Computed values

Crystal  Symmetry  Case  expt.  Method  Remark  net magnetic moment μ [μ_B/atom]
VPtSSe₃  P3m1, No. 156  ε_biax = -3% in the (0001) plane  -  PBE+D3(BJ)  -  0.19
MnFeCo₂Ni₄  Pmm2, No. 25  +2% [100] uniaxial strain  -  LDA  -  1.32
spinel MnCr2S4  Fd-3m  -  saturation moment per atom 0.1857 μB (powder, 4.2 K, magnetisation)  LDA  not the ground state  1.57
NaCoMn₂O₆  C2/m, No. 12  -  -  r2SCAN  -  0.60
TaVSe₅  I4mm, No. 107  at a pressure of 3 GPa  -  PBEsol  -  0.00
Hf₂TaTiO₈  Pmm2, No. 25  -  -  HSE06  -  0.08
MnPbSTe  R3m, No. 160  -  -  PBE  not the ground state  1.25
SrTlCr₂F₁₁  I4/m, No. 87  -  -  PBE+U  -  0.40
L11 NiCu  R-3m  -2% biaxial strain in the (0001) plane  -  PBEsol  doubtful  0.04
Co₂NiSn₂S₂  C2/m, No. 12  -  -  PBE  -  0.23
MgMn2Se4  Fd-3m  -  -  LDA  -  0.60
V7Ni6B8  P6/m  -  -  PBE  -  0.00
VSnS₄  P2/m, No. 10  -1.6% [001] uniaxial strain  -  PBE+D3(BJ)  -  0.12
MgNiV₄O₈  Cc, No. 9  -  -  PBE+U  -  0.00
Co₃Ni₃Cd₂C₂  P4mm, No. 99  -  -  LDA  -  0.00
FeTi₂Te₃Se  Cm, No. 8  -  -  vdW-DF-C09  -  0.34